Calculated properties

Compound  Space group  Case  Theory  Remark  Result  measured
In2MnSe6Zr2  C2/m  (010) surface plane, thickness t = 11.3 Å  HSE06  -  maximum local spin moment 4.463 μ_B  -
CoFeNi5Pt  Immm  -  EAM (force field)  -  polycrystalline transverse sound velocity 2.515 km/s; ΘD (elastic) 375.5 K  -
Sc2TiVO6  R3  neutral V vacancy, 40-atom cell  HSE06  not the ground state  cell spin magnetic moment 7 μ_B  -
NbNi4  Imma  (001) surface plane, thickness t = 6.1 Å  PBEsol  -  density of electronic states g(E) within roughly 0.2 eV on either side of the Fermi level 1.153 states/eV per atom  -
Ag6BaSr2  P6/mmm  neutral Ag self-interstitial, 27-atom simulation cell, with respect to the elemental phases  optB88-vdW  doubtful: it includes the strain energy of another functional's geometry  E_f 0.52 eV  -
AgZr5  P4/mmm  neutral interstitial H, 24 atoms/cell  r2SCAN  -  maximum change in position of a host atom 0.023 angstrom  -
PtS2  P6_3mc  two-dimensional crystal, number of layers: 4  HSE06+D3(BJ)  -  absorbed-to-incident intensity ratio I_abs/I0 at 589 nm (free-standing film) 0.941 %; absorbed-to-incident intensity ratio I_abs/I0 at 193 nm (free-standing film) 19.61 %  -
Ga2SSe2  Cc  neutral Se vacancy (site 1 of 2), 30-atom cell, from the pure elements  optB88-vdW  doubtful: it includes the strain energy of another functional's geometry  E_f 2.38 eV  -
AsInS4  I-4  substitutional P on the As site, 1 out of 5  WC  doubtful: it includes the strain energy of another functional's geometry  substitution energy E_sub -1.40 eV  -
Pt3Ni  R-3m  (11-20) surface, 8.2 Å film  MEAM (force field)  -  surface energy 2.12 J m⁻²  -
Sn2Ta  P6_422  -  PET-MAD-S 1.6 (machine-learned potential)  -  mean atomic volume 20.5 Å3/atom  Sn2Ta (Fddd): volume 22.04 Å³/atom (diffraction)
Al3CoSn2Zr3  P-62m  (10-10) surface plane, thickness t = 6.0 Å  HSE06  -  vacuum work function 3.73 eV  -